When Ge<sub>3</sub>Ga<sub>2</sub>Te<sub>6</sub> (space group R-3m) is calculated with r²SCAN+rVV10, the formation energy per atom is -0.11 eV/atom. When ordered Al<sub>0.5</sub>Ga<sub>0.5</sub>B<sub>2</sub> (space group C2/m) is calculated with HSE06, the calculated band-gap energy is 0.00 eV. When Bi<sub>2</sub>Se<sub>2</sub>S (space group R3m) is calculated with r²SCAN+rVV10, the harmonic mean of the directional hole effective masses is 0.489 m_e, the isotropic shear modulus μ (Hill approximation) is 21.13 GPa, the VRH Young's modulus is 52.81 GPa and the Poisson's ratio from the Hill-averaged bulk and shear moduli is 0.249. When MnRbP (space group P4/nmm) is calculated with PBEsol+DMFT (remark: doubtful: the result may owe much to the strain of another method's geometry), the maximum long-time d-shell magnetic moment in the paramagnetic phase is 3.586 μ_B and the largest instantaneous d-shell magnetic moment is 3.798 μ_B. When monoclinic aluminum niobate (space group C2/m) (-1.6% axial strain in the [010] direction) is calculated with r2SCAN, the unit cell dimension a is 12.21 Å, the unit cell dimension b is 3.704 Å, the c is 6.503 Å, the density is 4.366 g/cm³, the mean NN distance is 1.854 Å and the shortest Al nearest-neighbour distance is 1.841 Å. Experimentally, AlNbO4 (C2/m) has a = 12.156, b = 3.735, c = 6.489 Å (X-ray powder diffraction, on the paper's own axes). When MgSbTe<sub>2</sub>Br (space group C2/m) is calculated with PBEsol, the harmonic mean of the directional hole effective masses is 0.443 m_e, the isotropic shear modulus μ (Hill approximation) is 15.32 GPa, the VRH Young's modulus is 38.31 GPa, the Poisson's ratio from the Hill-averaged bulk and shear moduli is 0.250 and the aggregate compressional wave velocity V<sub>P</sub> is 2.966 km s⁻¹. When V<sub>2</sub>Hf<sub>4</sub>Ge<sub>5</sub> (space group Ibam) is calculated with PBEsol, the formation energy per atom is -0.69 eV/atom. We ran PBEsol+SOC on Ag<sub>3</sub>Dy<sub>3</sub>Si<sub>2</sub>Ge (space group P-62m) and found that its net spin moment is 1.57 Bohr magnetons per atom. We ran HSEsol on Cd<sub>6</sub>S<sub>2</sub>SeTe<sub>3</sub> (space group Cm) (ε<sub>biax</sub> = -1% in the (001) plane) and found that its calculated band-gap energy is 1.09 eV. We ran optB88-vdW+SOC on FePb<sub>2</sub>AsO<sub>6</sub> (space group Fm-3m) (remark: not the ground state) and found that its maximum local spin moment is 3.899 μ_B and its maximum absolute local orbital moment is 0.026 μ_B. We ran HSE06 on Al<sub>3</sub>CuRh (space group I4mm) (remark: doubtful: it includes the strain energy of another functional's geometry) and found that its formation energy per atom is -0.60 eV/atom. We ran r2SCAN on ZnPd<sub>2</sub>Pt<sub>5</sub> (space group I4/mmm) (ε<sub>biax</sub> = -2.4% in the (100) plane) and found that its density of states within about 0.2 eV of the Fermi energy is 0.927 states/eV per atom, its strain energy is 13.74 meV/atom and its mean biaxial stress (tension positive) is -6.424 GPa. We ran HSE06+BSE on BaSiSb2O8 (space group C2/m) (on the lattice of BaSiP2O8) and found that its RI at 589 nm (incl. excitons) is 2.065. When Cd<sub>2</sub>PbSiBi<sub>4</sub> (space group I-42m) is calculated with r2SCAN, the formation energy per atom is 0.17 eV/atom. When Cu<sub>6</sub>MnCr (space group P4/mmm) is calculated with LDA (remark: not the ground state), the net spin moment is 0.99 Bohr magnetons per atom. We ran MACE-MPA-0 (machine-learned potential) on AlInSrSe<sub>4</sub> (space group P4/nbm) and found that its C44 is 13.18 GPa, its Poisson's ratio from the Hill-averaged bulk and shear moduli is 0.264, its aggregate compressional wave velocity V<sub>P</sub> is 3.353 km s⁻¹, its polycrystalline transverse sound velocity is 1.899 km s⁻¹ and its Debye temperature Θ<sub>D</sub> from the average sound velocity is 202.9 K. We ran HSEsol on CoPt3Mn4 (space group C2/m) (remark: not the ground state) and found that its net spin moment is 2.47 Bohr magnetons per atom. When C<sub>4</sub>O<sub>2</sub>Se<sub>4</sub> (space group P2<sub>1</sub>/c) (at a pressure of 3 GPa) is calculated with HSE06+D3, the density is 3.939 g/cm³, the mean NN distance is 1.497 Å, the shortest O nearest-neighbour distance is 1.205 Å, the first-shell O bond distance (max.) is 1.205 Å and the relative volume variation is -18.31 %. We ran r2SCAN on VPt3 (space group Pm-3m) (at 1.5 GPa) and found that its net spin moment is 0.33 Bohr magnetons per atom. Measurements on VPt3 (Pm-3m) at ambient pressure find a saturation moment per atom of 0.025 μB (4.2 K, high-field magnetization to 150 kOe). We ran LDA on Cd<sub>4</sub>PbSe<sub>5</sub> (space group Imm2) and found that its harmonic mean of the directional hole effective masses is 2.152 m_e. We ran SevenNet-0 (machine-learned potential) on ordered Zr<sub>3</sub>Co<sub>2</sub>Si<sub>1.5</sub>Ge<sub>1.5</sub> (space group Amm2) and found that its B<sub>0</sub> is 156 GPa. When Ca<sub>4</sub>Sr<sub>2</sub>SeTe<sub>5</sub> (space group C2/m) (+1% axial strain in the [010] direction) is calculated with HSE12s, the calculated band-gap energy is 2.34 eV. We ran rev-vdW-DF2 on HfSn2S5Se (space group Cm) (at 0.5 GPa) (remark: doubtful) and found that its harmonic mean of the directional hole effective masses is 0.403 m_e. When ordered Cd<sub>0.75</sub>Mg<sub>0.25</sub>Se (space group R3m) is calculated with BEEF-vdW, the atomic volume is 29.7 Å^3/atom.